- GaAlN2 (space group Pna21): HSE06 hybrid DFT computed E_gap 4.4 eV
- PbO (plumbous oxide) (space group Pmmn): HSE06 hybrid DFT computed E_gap 2.0 eV; vs lab value: PbO (litharge (α, tetragonal), P4/nmm): band gap = 1.9 eV
- Au1 Cs2 Sb1 (space group Cmcm): HSE06 with spin-orbit coupling computed E_gap 1.7 eV
- Li2O (dilithium oxide) (space group P4/nmm): HSE06 hybrid DFT computed E_gap 6.8 eV; vs lab value: Li2O (Fm-3m): band gap = 8.0 eV
- K4GeO4 (space group C2/c): DFT (PBE) computed E_gap 2.8 eV
- B2 Cd1 Mg1 O5 (space group Pc): r2SCANh computed E_gap 4.3 eV
- O5 Pa1 U1 (space group Pmma): r2SCAN meta-GGA computed E_gap 1.2 eV
- Cs2MoSe4 (space group I41/a): HSE06 hybrid DFT computed E_gap 2.4 eV